1. CdTe (cadmium(II) telluride): DFT-PBE density ρ 5.495 g/cm^3, mean distance to the closest neighbouring atom 2.867 Å, cell length a 6.620 Å, mean distance between the tellurium site and the 4 closest atoms 2.867 Å; vs experiment: density 5.86 g/cm³ (cubic), a = 6.477 Å (cubic)
2. CdCuS2 (space group P3m1): DFT-PBEsol density ρ 4.866 g/cm^3, mean distance to the closest neighbouring atom 2.337 Å, cell length a 3.842 Å, c-axis length 12.82 Å, mean distance between the copper site and the 4 closest atoms 2.278 Å
3. cubic perovskite NbO₃Sr: DFT-PBE density ρ 5.689 g/cm^3, mean distance to the closest neighbouring atom 2.196 Å, cell length a 4.056 Å, mean distance between the niobium site and the 6 closest atoms 2.028 Å; vs experiment: a = 4.02 Å (cubic perovskite)
4. C40 niobium disilicide (space group No. 180): DFT-PBEsol density ρ 5.741 g/cm^3, mean distance to the closest neighbouring atom 2.570 Å, cell length a 4.770 Å, c-axis length 6.565 Å, mean distance between the niobium site and the 10 closest atoms 2.693 Å; vs experiment: density 5.7 g/cm³ (hexagonal, 298 K), a = 4.797 Å (hexagonal)